Computed values

| compound | space group | theory | result | expt. |
|---|---|---|---|---|
| AgInSeS | Cc | r2SCAN+rVV10 shifted to the HSE06 gap | index of refraction at 589 nm for light polarized 23° from the c-axis 2.70; index of refraction at 589 nm along a principal axis tilted 13° from a 2.82; index of refraction along b at a wavelength of 589 nm 2.84 | - |
| Rb2WSe4 | Pnma | r2SCAN+rVV10 shifted to the HSE06 gap | refractive index n along [100] at λ = 589 nm 2.73; index of refraction along b at a wavelength of 589 nm 3.01; n_c(589 nm) 2.91 | - |
| BaAlBrCl4 | C2/m | r2SCAN+rVV10 shifted to the HSE06 gap | index of refraction along b at a wavelength of 589 nm 1.62; index of refraction at 589 nm for light polarized 8° from the c-axis 1.67; refractive index nearly perpendicular to (100) at a wavelength of 589 nm 1.69 | - |
| calcite-type InBO3 | R-3c | r2SCAN shifted to the HSE06 gap | real part of the refractive index at 589 nm with the electric field perpendicular to c 1.84; n_c(589 nm) 1.75 | refractive index = 1.8733 (at 643.8 nm, in the basal plane, minimum-deviation prism), refractive index = 1.7756 (at 589.3 nm, along c, minimum-deviation prism) |
| MgCr2Sb2(PO4)4 | P-1 | r2SCAN+U shifted to the HSE06 gap | index of refraction at 589 nm for light polarized 39° from the c-axis 1.73; index of refraction at 589 nm along a principal axis tilted 44° from a 1.79; principal refractive index at 589 nm (20° from b) 1.81 | - |
| BiInMoO6 | P-31c | r2SCAN shifted to the HSE06 gap | real part of the refractive index at 589 nm with the electric field perpendicular to c 2.90; n_c(589 nm) 2.94 | - |
| NbF5 | C2/m | r2SCAN+rVV10 shifted to the HSE06 gap | index of refraction at 589 nm along a principal axis tilted 28° from a 1.61; index of refraction along b at a wavelength of 589 nm 1.61; index of refraction at 589 nm for light polarized 37° from the c-axis 1.69 | - |
| Sr3GdSb3 | Cc | r2SCAN+rVV10 shifted to the HSE06 gap | index of refraction at 589 nm along a principal axis tilted 58° from a 3.91; index of refraction at 589 nm for light polarized 23° from the c-axis 3.96; index of refraction along b at a wavelength of 589 nm 4.12 | - |
| Sr3Th2HfP6 | C2/m | r2SCAN+rVV10 shifted to the HSE06 gap | refractive index at 589 nm normal to the ab plane 3.19; index of refraction along b at a wavelength of 589 nm 3.75; refractive index n along [100] at λ = 589 nm 3.76 | - |
| Na2MnSnI6 | R3 | r2SCAN+U+rVV10 shifted to the HSE06 gap | real part of the refractive index at 589 nm with the electric field perpendicular to c 2.40; n_c(589 nm) 2.43 | - |
| C8H20N2O2Sn | Aea2 | r2SCAN+rVV10 shifted to the HSE06 gap | refractive index n along [100] at λ = 589 nm 1.71; index of refraction along b at a wavelength of 589 nm 1.70; n_c(589 nm) 1.67 | - |
| Co3TeO6 | C2/c | r2SCAN+U shifted to the HSE06 gap | index of refraction at 589 nm along a principal axis tilted 12° from a 2.05; index of refraction at 589 nm for light polarized 17° from the c-axis 2.08; index of refraction along b at a wavelength of 589 nm 2.10 | - |
| SrAl2Cl8 | I41/acd | r2SCAN+rVV10 shifted to the HSE06 gap | real part of the refractive index at 589 nm with the electric field perpendicular to c 1.63; n_c(589 nm) 1.64 | - |
| InAlF4 | C2/c | r2SCAN shifted to the HSE06 gap | refractive index along a* (λ = 589 nm) 1.74; index of refraction along b at a wavelength of 589 nm 1.92; n_c(589 nm) 2.06 | - |
| CsRa2Cr2F11 | I4/mmm | r2SCAN+U shifted to the HSE06 gap | real part of the refractive index at 589 nm with the electric field perpendicular to c 1.52; n_c(589 nm) 1.51 | - |
| TeS7Br2 | Pnma | r2SCAN+rVV10 shifted to the HSE06 gap | refractive index n along [100] at λ = 589 nm 2.45; index of refraction along b at a wavelength of 589 nm 2.61; n_c(589 nm) 2.88 | - |